Calculated properties

| Crystal | Symmetry | System | expt. | Functional | Remark | Result |
|---|---|---|---|---|---|---|
| ordered Sc0.25Ga0.5Al0.25N | P3m1 | neutral Ga monovacancy (site 1 of 2), 32 atoms per supercell | - | GGA-PBE | doubtful | calculated widest gap near the Fermi level 1.061 eV; calculated gap between filled and empty levels 0.257 eV |
| AlGa3N4 | Cm | - | - | GGA-PBE | - | shortest distance between two atoms 1.911 Å |
| TiW2MoSe4Te3S | Pm | - | - | SCAN | doubtful: it includes the strain energy of another functional's geometry | formation energy -0.5 eV per atom |
| ordered CdS0.5Se0.5 | R-3m | Se-site As, 1 in every 7 substituted | - | GGA-PBE | doubtful | density of states within about 0.4 eV of the Fermi level 0.235 states/eV per atom |
| SiGe3 | P3m1 | (11-20) surface, 8.0 Å film, hydrogen-capped | - | GGA-PBE | - | electron affinity 3.3 eV |
| Sr3ZrHfTiO9 | Amm2 | - | - | DFT-LDA | - | formation energy -3.7 eV per atom |
| Pb5Se3Te2 | C2/m | - | - | PET-MAD-S 1.6 (machine-learned potential) | - | formation energy -0.6 eV per atom |
| wurtzite AlN | P63mc | - | volume 10.43 Å³/atom (diffraction) | PET-MAD-S 1.6+D3(BJ) (machine-learned potential) | - | volume 10 Å³ per atom |
| zinc-blende InP | F-43m | - | bulk modulus 72.5 GPa | GGA-PBE | - | bulk modulus 60 GPa |
| Cd3Sb2P4 | P-43m | - | - | GGA-PBE | - | volume 27 Å³ per atom |
| indium monosulfide | P63/mmc | 2D form, 3 monolayers | - | PBE+D3(BJ) | - | cleavage energy 0.3 J/m² |
| Li-Pb compound Li3Pb | Fm-3m | neutral Pb monovacancy, 32-atom host supercell, Pb-rich regime | - | LAK | doubtful: it includes the strain energy of another functional's geometry | formation energy 1.6 eV |